Compound; Symmetry; Case; Theory; Result; experiment
wurtzite boron arsenide; P63mc, #186; under uniaxial strain of -4.5% in the [0001] direction; HSE06 hybrid DFT; theoretical lowest direct bandgap 2.487 eV; unstrained BAs (F-43m): smallest direct gap 4.12 eV (298 K, ellipsometry)
ordered Ge0.125Si0.875; Cm, #8; (001) plane strained biaxially by -2.4%, remaining dimensions unchanged; HSE06 hybrid DFT; "theoretical lowest direct bandgap 1.444 eV; strain-induced change in total energy 18.05 meV/atom; ⟨σ_∥⟩ (tension positive) -6.195 GPa"; -
Al4NP2As; Pmm2, #25; under uniaxial strain of +1% in the [001] direction; HISS+SOC; theoretical lowest direct bandgap 1.796 eV; -
silicon tetrafluoride (SiF4); I-43m, #217; -; DFT-LDA; theoretical lowest direct bandgap 8.976 eV; -
magnesium germanium nitride (MgGeN2); P3m1, #156; under uniaxial strain of -3% in the [0001] direction; AM05; theoretical lowest direct bandgap 0.273 eV; MgGeN2 (Pna21): band gap 4.28 eV (film, optical transmittance)
lithium hydrogen selenide (LiHSe); Cc, #9; under uniaxial strain of -1.6% in the [001] direction; LAK; theoretical lowest direct bandgap 3.363 eV; -
ordered In0.5Ga0.5BN2; Amm2, #38; under uniaxial strain of +2.4% in the [010] direction; DD-RSH-CAM; theoretical lowest direct bandgap 3.462 eV; -
BaPtH2; R-3m, #166; -; WC; theoretical lowest direct bandgap 1.480 eV; -